First-principles data

With MACE-MPA-0 (machine-learned potential), we obtain for Ga3Al5PAs7 in Cm a longitudinal speed of sound in a polycrystal of 5.589 km/s, a transverse speed of sound in a polycrystal of 2.975 km/s and an elastic Debye temperature of 347.4 K. With PW91, we obtain for c-elemental silicon a longitudinal speed of sound in a polycrystal of 8.704 km/s, a transverse speed of sound in a polycrystal of 5.247 km/s and an elastic Debye temperature of 631.5 K. Experimentally, it has a longitudinal speed of sound of 9.04 km/s, a transverse speed of sound of 5.5 km/s and a Debye temperature of 645 K (diamond, 300 K). Calculations on Sn2GeSi5 in Amm2 with PET-OMat-S (machine-learned potential) yield a longitudinal speed of sound in a polycrystal of 5.606 km/s, a transverse speed of sound in a polycrystal of 3.287 km/s and an elastic Debye temperature of 374.8 K. Calculations on SnSiGeN4 in Pm with PET-MAD-S 1.6 (machine-learned potential) yield a longitudinal speed of sound in a polycrystal of 6.869 km/s, a transverse speed of sound in a polycrystal of 3.650 km/s and an elastic Debye temperature of 517.5 K. Calculations on Ga2AlB3N6 in Cm with PET-OMat-S (machine-learned potential) yield a longitudinal speed of sound in a polycrystal of 9.424 km/s, a transverse speed of sound in a polycrystal of 5.331 km/s and an elastic Debye temperature of 860.3 K. Calculations on In2Al4P2As3Sb in Cm with PET-MAD-S 1.6 (machine-learned potential) yield a longitudinal speed of sound in a polycrystal of 5.096 km/s, a transverse speed of sound in a polycrystal of 2.851 km/s and an elastic Debye temperature of 324.0 K. With PET-OMAD-S (machine-learned potential), we obtain for zinc-blende gallium(III) antimonide a longitudinal speed of sound in a polycrystal of 3.851 km/s, a transverse speed of sound in a polycrystal of 2.161 km/s and an elastic Debye temperature of 234.4 K. As measured, it has a longitudinal speed of sound of 4.3 km/s, a transverse speed of sound of 2.52 km/s and a Debye temperature of 266 K (zincblende, 300 K). With DFT-PBE, we obtain for Ni3Al2Be in P-3m1 a longitudinal speed of sound in a polycrystal of 6.376 km/s, a transverse speed of sound in a polycrystal of 3.144 km/s and an elastic Debye temperature of 470.1 K. With DFT-PBE, we obtain for NiCoFe in I4mm a longitudinal speed of sound in a polycrystal of 5.566 km/s, a transverse speed of sound in a polycrystal of 2.668 km/s and an elastic Debye temperature of 398.9 K. Calculations on Li8SeS3 in Pm-3m with DFT-PBE yield a longitudinal speed of sound in a polycrystal of 6.362 km/s, a transverse speed of sound in a polycrystal of 3.953 km/s and an elastic Debye temperature of 513.1 K. With PET-OMAD-S (machine-learned potential), we obtain for GeSn3Si2N8 in Pm a longitudinal speed of sound in a polycrystal of 5.968 km/s, a transverse speed of sound in a polycrystal of 2.378 km/s and an elastic Debye temperature of 335.3 K. Calculations on cubic perovskite calcium metastannate with DFT-PBEsol yield a longitudinal speed of sound in a polycrystal of 7.257 km/s, a transverse speed of sound in a polycrystal of 4.065 km/s and an elastic Debye temperature of 572.5 K. Experiment gives CaSnO3 (orthorhombic, Pnma) a longitudinal speed of sound of 6.97 km/s (polycrystal). Experiment gives CaSnO3 (perovskite structure, Pnma) a transverse speed of sound of 3.87 km/s (polycrystal). Calculations on rock-salt lead monoselenide with DFT-PBE yield a longitudinal speed of sound in a polycrystal of 3.223 km/s, a transverse speed of sound in a polycrystal of 1.836 km/s and an elastic Debye temperature of 195.6 K. When it is measured, the longitudinal speed of sound is 3220 m/s, or 3.22 km/s (NaCl type), the transverse speed of sound is 1760 m/s (NaCl type) and the Debye temperature is 141 K (rock-salt). Calculations on Ga3InAs2Sb2 in Fmm2 with DFT-PBE yield a longitudinal speed of sound in a polycrystal of 4.082 km/s, a transverse speed of sound in a polycrystal of 2.365 km/s and an elastic Debye temperature of 256.6 K. Calculations on normal spinel dizinc stannate with DFT-PBE yield a longitudinal speed of sound in a polycrystal of 5.849 km/s, a transverse speed of sound in a polycrystal of 2.750 km/s and an elastic Debye temperature of 402.7 K. With MACE-MPA-0 (machine-learned potential), we obtain for rock-salt sodium fluoride a longitudinal speed of sound in a polycrystal of 5.381 km/s, a transverse speed of sound in a polycrystal of 3.268 km/s and an elastic Debye temperature of 453.5 K. Experiment gives it a longitudinal speed of sound of 5.66 km/s (rock salt, polycrystal), a transverse speed of sound of 3.33 km/s (isotropic speed) and a Debye temperature of 491 K. Calculations on Bh PtCo with DFT-PBEsol yield a longitudinal speed of sound in a polycrystal of 4.984 km/s, a transverse speed of sound in a polycrystal of 2.597 km/s and an elastic Debye temperature of 367.3 K. Calculations on cubic barium metastannate with PW91 yield a longitudinal speed of sound in a polycrystal of 6.098 km/s, a transverse speed of sound in a polycrystal of 3.618 km/s and an elastic Debye temperature of 489.2 K. Experimentally, it has a longitudinal speed of sound of 6373 m/s (cubic, ceramic, ultrasonic pulse-echo), a transverse speed of sound of 3814 m/s, or 3.814 km/s (cubic, ceramic, ultrasonic pulse-echo) and a Debye temperature of 497 K (single crystal, calorimetric, flux-grown, undoped). With PET-MAD-S 1.6 (machine-learned potential), we obtain for GaAl5P2As3Sb in Cm a longitudinal speed of sound in a polycrystal of 5.716 km/s, a transverse speed of sound in a polycrystal of 3.275 km/s and an elastic Debye temperature of 380.3 K. Calculations on Cu3Co in Pm-3m with SevenNet-0 (machine-learned potential) yield a longitudinal speed of sound in a polycrystal of 4.960 km/s, a transverse speed of sound in a polycrystal of 2.258 km/s and an elastic Debye temperature of 333.1 K. With DFT-PBEsol, we obtain for Mg4TeSSe2 in I-42m a longitudinal speed of sound in a polycrystal of 4.555 km/s, a transverse speed of sound in a polycrystal of 2.140 km/s and an elastic Debye temperature of 239.7 K. Calculations on Sc2AsPO8 in I-4m2 with DFT-PBEsol yield a longitudinal speed of sound in a polycrystal of 8.018 km/s, a transverse speed of sound in a polycrystal of 4.318 km/s and an elastic Debye temperature of 644.3 K. Calculations on SrBa3F4Cl4 in I4mm with DFT-PBE yield a longitudinal speed of sound in a polycrystal of 3.924 km/s, a transverse speed of sound in a polycrystal of 2.057 km/s and an elastic Debye temperature of 240.5 K. Calculations on Al3GaIn2SbAs5 in Cm with PET-OMat-S (machine-learned potential) yield a longitudinal speed of sound in a polycrystal of 4.623 km/s, a transverse speed of sound in a polycrystal of 2.634 km/s and an elastic Debye temperature of 292.3 K. Calculations on InAlSc2O6 in R3 with DFT-PBE yield a longitudinal speed of sound in a polycrystal of 7.666 km/s, a transverse speed of sound in a polycrystal of 4.046 km/s and an elastic Debye temperature of 598.0 K. With DFT-PBE, we obtain for Al2GaInSc8N12 in P-1 a longitudinal speed of sound in a polycrystal of 8.741 km/s, a transverse speed of sound in a polycrystal of 5.115 km/s and an elastic Debye temperature of 759.8 K. Calculations on GaAlIn3As5 in Cm with PET-OMAD-S+D3(BJ) (machine-learned potential) yield a longitudinal speed of sound in a polycrystal of 4.312 km/s, a transverse speed of sound in a polycrystal of 2.271 km/s and an elastic Debye temperature of 258.1 K. With DFT-PBEsol, we obtain for Fe2AsI in P-6m2 a longitudinal speed of sound in a polycrystal of 3.224 km/s, a transverse speed of sound in a polycrystal of 1.545 km/s and an elastic Debye temperature of 197.7 K. With PET-OMat-S (machine-learned potential), we obtain for L12 lanthanum tristannide in Pm-3m a longitudinal speed of sound in a polycrystal of 3.567 km/s, a transverse speed of sound in a polycrystal of 2.033 km/s and an elastic Debye temperature of 221.7 K. When LaSn3 (Pm-3m) is measured, the Debye temperature is 205 K (calorimetric, experimental value quoted from Bucher et al.). With DFT-PBE, we obtain for galena (lead monosulfide) in Fm-3m a longitudinal speed of sound in a polycrystal of 3.548 km/s, a transverse speed of sound in a polycrystal of 2.015 km/s and an elastic Debye temperature of 221.8 K. As measured, it has a longitudinal speed of sound of 3460 m/s (NaCl type), a transverse speed of sound of 1900 m/s (300 K, ultrasonic pulse-echo) and a Debye temperature of 227 K (cubic, single crystal). Calculations on SnZrBa2O6 in Fm-3m with rigid-ion Morse (force field) yield a longitudinal speed of sound in a polycrystal of 6.625 km/s, a transverse speed of sound in a polycrystal of 3.792 km/s and an elastic Debye temperature of 515.6 K. With rigid-ion Morse (force field), we obtain for cubic perovskite strontium tin oxide a longitudinal speed of sound in a polycrystal of 6.670 km/s, a transverse speed of sound in a polycrystal of 3.849 km/s and an elastic Debye temperature of 534.8 K.